According to r²SCAN+rVV10, the (11-20) face of rhombohedral CoNi2Cu (R-3m) (3.7 Å thin film) has a calculated band gap E_g of 0.00 eV. At the HISS level, the (010) surface of InGaAlP3 (Cc) (5.9 Å film) shows a calculated band gap E_g of 1.59 eV. According to HSEsol+SOC, tetragonal Y2ZrP3 (I4/mmm) has a calculated band gap E_g of 0.00 eV. According to LDA, the (110) face of tetragonal Mg2NbPd3 (P4/mmm) (10.3 Å thin film) has a calculated band gap E_g of 0.00 eV. At the HSE06 level, the (110) surface of SrTiF6 (Fm-3m) (9.1 Å film) shows a calculated band gap E_g of 5.32 eV. According to HSE06, the (010) face of orthorhombic ordered K0.5Na0.5C (Pnma) (8.2 Å thin film) has a calculated band gap E_g of 4.57 eV. According to TASK, monoclinic BaSrAg2Au2Sn2Se8 (P2) has a calculated band gap E_g of 1.38 eV. At the r²SCAN level, the (110) surface of TlCu3Se2 (C2/m) (11.1 Å film) shows a calculated band gap E_g of 0.87 eV. According to r²SCAN, the (001) face of tetragonal Cu4MnTe4 (I-42m) (11.8 Å thin film) has a calculated band gap E_g of 0.00 eV. According to PBEsol, the (010) face of monoclinic ZrTaC2 (C2/m) (6.4 Å thin film) has a calculated band gap E_g of 0.00 eV. According to HSE03, the (11-20) face of rhombohedral CoCu5Sn6 (R-3) (7.0 Å thin film) has a calculated band gap E_g of 0.00 eV. According to r²SCAN, monoclinic Al2In3GaN2As4 (Cm) has a calculated band gap E_g of 0.00 eV. According to r²SCAN+D3(BJ), a two-dimensional crystal of rhombohedral CaPS3 (R-3) (1 layer thick) has a calculated band gap E_g of 3.24 eV. At the evGW0@r²SCAN level, a two-dimensional crystal of trigonal Sc2S3 (P-3m1) (3-layer slab) shows a calculated band gap E_g of 3.60 eV. When bulk Sc2S3 (Fddd) is measured, the band gap is 2.53 eV (powder, diffuse reflection spectroscopy). According to HSE06, the (100) face of tetragonal Ti2IrSi2 (P4/mbm) (9.1 Å thin film) has a calculated band gap E_g of 0.00 eV. According to HSE06, Ta4Co3Ru5Al4 (P-43m) has a calculated band gap E_g of 0.00 eV. According to HSE06, tetragonal Hf3Sc3Ru4Ga2 (I4/mmm) has a calculated band gap E_g of 0.00 eV. According to HSEsol+SOC, tetragonal Ba2LaAu (P4mm) has a calculated band gap E_g of 0.00 eV. According to HISS, a two-dimensional crystal of orthorhombic VOBr2 (Immm) (1 layer thick) has a calculated band gap E_g of 1.53 eV. According to AM05, the (100) face of orthorhombic Rb2VCl3F (Immm) (4.2 Å thin film) (remark: not the ground state) has a calculated band gap E_g of 0.30 eV. According to LDA, Mg3Sc3Pd2Au (P-62m) has a calculated band gap E_g of 0.00 eV. At the DD-r²SCANH+SOC level, Mg2GaPN4 (Pmn21) shows a calculated band gap E_g of 4.96 eV. At the HSE06 level, the (10-10) face of trigonal FeCo3Pd2 (P-3m1) (9.1 Å thin film) shows a calculated band gap E_g of 0.00 eV. According to HSE06, a (100) slab of TaRuRhGe (roughly 8 Å in thickness, outermost Rh sites occupied by Pt) has a calculated band gap E_g of 0.00 eV.